Calculations on alpha-barium pentafluoroaluminate with DD-r2SCANH with spin-orbit coupling yield a theoretical E_g of 13.54 eV.

With r²SCAN, we obtain for YPt₃Si₂ (P6/mmm, No. 191) a theoretical E_g of 0.00 eV.

Calculations on RbOH·H₂O (P2₁, No. 4) with HSE06+D3 yield a theoretical E_g of 6.11 eV.

With HSE06 with spin-orbit coupling, we obtain for PbAl₂Te₄ (P4/nbm, No. 125) a theoretical E_g of 1.18 eV.

Calculations on Ba2NiC2Te (P2/c) with HSE yield a theoretical E_g of 1.16 eV.

With HSE, we obtain for Cu₂SnBr₃Cl₃ (R3, No. 146) a theoretical E_g of 1.88 eV.

Calculations on URu₃B₂ (P6/mmm, No. 191) with GGA-PBE yield a theoretical E_g of 0.00 eV.

With HSE, we obtain for InTeCl (P21/c) a theoretical E_g of 2.61 eV.

With HSE, we obtain for AcBe2F7 (Cm) a theoretical E_g of 9.70 eV.

Experiment gives BaGa2GeS6 (trigonal, R3) a band gap of 3.26 eV. With r2SCANh, we obtain for BGGS (P1, No. 1) a theoretical E_g of 3.85 eV.

With r2SCAN+U, we obtain for Cr₂VO₅ (C2/c, No. 15) a theoretical E_g of 1.31 eV.

When CsSb (P212121) is measured, the band gap is 0.8 eV. Calculations on CsSb (P3121) with HSEsol yield a theoretical E_g of 1.46 eV.

Calculations on CaBi₂Al₂O₇ (R32, No. 155) with HSE yield a theoretical E_g of 4.58 eV.

With r²SCAN, we obtain for LiCuO₂ (P3m1, No. 156) a theoretical E_g of 0.67 eV.

Experimentally, Ga2AlN3 (alloy, P63mc) has a band gap of 4.09 eV (film, photoluminescence peak). Calculations on Ga₂AlN₃ (Cmc2₁, No. 36) with r²SCAN yield a theoretical E_g of 3.20 eV.

Calculations on Cs₂PoF₆ (P31c, No. 159) with HSE yield a theoretical E_g of 6.14 eV.